Ba₃Au₂Zn₂As₄ (P-3m1), under uniaxial strain of +3% in the [1-100] direction
functional: SevenNet-l3i5 (machine-learned potential)
minimum optical phonon frequency ω_min at the Γ point (imaginary modes negative): 27.50 1/cm

Pb₂Te₃ (R-3m)
functional: vdW-DF3-opt1
mean atomic volume: 33 Å^3/atom

CuYTe₂ (R3m), at the lattice parameters of CuInTe₂
functional: evGW@r2SCAN
theoretical bandgap energy: 0.6 eV
measured: unstrained CuYTe2 (low-temperature trigonal, P-3m1): band gap 0.6 eV (ceramic)

HfNbN₂ (P6₃/mmc), at the lattice parameters of HfZrN₂
functional: PBEsol+DMFT
maximum PM-phase persistent d-shell moment: 0.084 μB
highest instantaneous on-site magnetic moment of the d electrons: 1.590 μB
mass enhancement m*/m: 1.048

CaThI₂Br₄ (C2)
functional: PET-MAD-S 1.6+D3(BJ) (machine-learned potential)
Voigt–Reuss–Hill shear modulus: 8.93 GPa
VRH Young's modulus: 21.90 GPa
highest phonon frequency at q = 0 for the cell used in the calculation: 205.6 1/cm
mixing energy relative to CaThI₆ and CaThBr₆ in the C2/m structure: -5.852 meV atom⁻¹
isotropic Poisson ratio (VRH): 0.226

CaVO₂H (P4/mmm)
functional: HSE
remark: not the ground state; doubtful
minimum optical phonon frequency ω_min at the Γ point (imaginary modes negative): 163.3 1/cm

KLi2Sb (R-3m)
functional: mBEEF
CBM effective mass: 0.28 mₑ

ordered Zr₂PSe₁.₅S₀.₅ (Pm)
functional: r2SCAN+D3(BJ)
a: 6.433 angstrom
unit-cell edge length b: 3.716 angstrom
lattice parameter c: 9.414 angstrom
mass density: 5.271 g cm⁻³
nearest-neighbor distance averaged over all atoms: 2.628 angstrom
β (conventional cell): 103.1 deg

BeOsGe (I4mm), at the lattice parameters of BeOsSi
functional: HSE
theoretical bandgap energy: 1.0 eV

PdAgO₂ (Pmmm), (001) biaxial strain, ε = -2%
functional: r²SCAN
a: 2.938 angstrom
unit-cell edge length b: 3.288 angstrom
lattice parameter c: 5.531 angstrom
mass density: 7.656 g cm⁻³
nearest-neighbor distance averaged over all atoms: 2.042 angstrom
minimum first-shell distance around Pd: 2.001 angstrom

3R-NbS2 (R3m), -0.5% biaxial strain in the (0001) plane
functional: HSE06+D3(BJ)
theoretical bandgap energy: 0.0 eV
measured: unstrained NbS2 (P63/mmc): band gap 0 eV (a metal, no gap)

BaAgZnAl2 (Imm2)
functional: HSE
remark: doubtful: it includes the strain energy of another functional's geometry
formation energy per atom: -0.2 eV atom⁻¹

Rb₂Ag₂TiSe₄ (C222)
functional: LDA
remark: doubtful: it includes the strain energy of another functional's geometry
formation energy per atom: -0.9 eV atom⁻¹

YPdP (P6₃/mmc)
functional: HSE
minimum optical phonon frequency ω_min at the Γ point (imaginary modes negative): 46.34 1/cm

CaLaMg4 (Immm)
functional: PET-OMat-S (machine-learned potential)
formation energy per atom: -0.1 eV atom⁻¹

Mg2HgO3 (R-3m)
functional: LDA
harmonic average of the effective mass of holes over crystal directions: 1.095 mₑ

NaIrS₂ (R-3m)
functional: HSE
theoretical bandgap energy: 2.2 eV

HfSe (I4₁md)
functional: r²SCAN
remark: without LO-TO splitting
top zone-centre optical mode: 224 1/cm

ordered Sr₀.₅Ca₁.₅Bi₃ (C2)
functional: GGA-PBEsol
theoretical bandgap energy: 0.0 eV

Cu2ZnSnS4 (P-42m), -2.4% biaxial strain in the (001) plane
functional: HSEsol
theoretical bandgap energy: 1.2 eV

W₃TaN₄ (Pm)
functional: PET-MAD-S 1.6 (machine-learned potential)
B0: 283 GPa

ScAl₂B₆ (P6/mmm)
functional: LDA
remark: doubtful: it includes the strain energy of another functional's geometry
formation energy per atom: -0.4 eV atom⁻¹

ScIrGa2 (Cmcm), at 6 GPa
functional: r2SCAN+SOC
D(E) averaged from about 0.2 eV below to about 0.2 eV above EF: 0.519 states/eV per atom

CrTaF₆ (Fm-3m)
functional: r²SCAN
remark: doubtful: the run may have ended in a false, metastable or unconverged electronic or spin state; without LO-TO splitting
top zone-centre optical mode: 686 1/cm

NaZnAs (P-6m2)
functional: LDA
theoretical bandgap energy: 0.0 eV

cubic indium phosphide (F-43m), under +1.8% shear between [001] and [110]
functional: GFN1-xTB (tight binding)
remark: without LO-TO splitting
top zone-centre optical mode: 335 1/cm
measured: unstrained InP (zinc blende (B3), F-43m): highest zone-centre phonon 306.9 cm⁻¹ (confocal micro-Raman)

TiNi2Pb (Fm-3m)
functional: HSE
remark: without LO-TO splitting
top zone-centre optical mode: 200 1/cm

RuIr₅ (Cmmm)
functional: SevenNet-l3i5 (machine-learned potential)
mean atomic volume: 14 Å^3/atom

BiSbTi₄O₁₁ (Cm)
functional: GGA-PBEsol
orientationally averaged electronic relative permittivity εr,∞: 6.842
orientationally averaged refractive index in the long-wavelength limit: 2.616

Ta2O5 (Cmmm), +1% biaxial strain in the (001) plane
functional: r²SCAN
remark: without LO-TO splitting
top zone-centre optical mode: 816 1/cm

Pd₇Sn (Fm-3m)
functional: GFN1-xTB (tight binding)
minimum optical phonon frequency ω_min at the Γ point (imaginary modes negative): 81.56 1/cm

ordered W₀.₅Mo₀.₅Ge₀.₂₅Si₁.₇₅ (P4mm)
functional: SOGGA11
mean atomic volume: 14 Å^3/atom